Computed values

With DFT-PBEsol, we obtain for MgPb2ZnTe4 (R3m, rhombohedral) (lattice parameters set to MgHg2ZnTe4 values) a calculated energy gap of 0.30 eV. Calculations on Ba2LaPdO6 (Fm-3m, cubic) with DFT-PBEsol yield a Poisson's ratio (Voigt–Reuss–Hill average) of 0.349, a polycrystalline P-wave velocity of 5.332 km s⁻¹, a polycrystalline transverse sound velocity of 2.569 km s⁻¹ and a Debye temperature Θ_D from the average sound velocity of 346.2 K. Calculations on Al2NP (R3m, rhombohedral) (-1.2% biaxial strain parallel to (0001)) with LDA (VWN) yield a calculated energy gap of 0.00 eV. With DFT (r2SCAN), we obtain for Sc2Ag3 (I4/mmm, tetragonal) a mean density of states in a window of roughly ±0.2 eV centred on E_F of 0.603 states/eV per atom, a Drude plasma energy ħω_p averaged over directions of 4.216 eV, a basal-plane Drude plasma energy ħω_p of 4.271 eV, a Drude plasma energy ħω_p along the c axis of 4.103 eV, an orientationally averaged ρλ figure of merit of 13.45 10⁻¹⁶ Ω m² and a ρλ perpendicular to the c-axis of 13.64 10⁻¹⁶ Ω m². Calculations on CaLu2AlO (P4/mmm, tetragonal) with DFT (r2SCAN) yield a mean density of states in a window of roughly ±0.2 eV centred on E_F of 0.433 states/eV per atom, a Drude plasma energy ħω_p averaged over directions of 3.513 eV, a basal-plane Drude plasma energy ħω_p of 3.514 eV, a Drude plasma energy ħω_p along the c axis of 3.512 eV, an orientationally averaged ρλ figure of merit of 18.90 10⁻¹⁶ Ω m² and a ρλ perpendicular to the c-axis of 18.05 10⁻¹⁶ Ω m². With r2SCAN+rVV10, we obtain for HfSnO4 (Pmmm) a calculated minimum direct energy gap of 2.724 eV. Calculations on tetradymite (Bi2Te2S) (R-3m, rhombohedral) (-2% axial strain in the [11-20] direction) with DD-r2SCANH+SOC yield a calculated energy gap of 0.21 eV. In the lab, unstrained Bi2Te2S (R-3m) shows a band gap of 0.22 eV (polycrystal, from the Seebeck coefficient against temperature). With r2SCAN+D3(BJ), we obtain for NbSn2PtS8 (P2/m, monoclinic) a lowest zone-center optical phonon frequency (negative if imaginary) of -48.77 1/cm.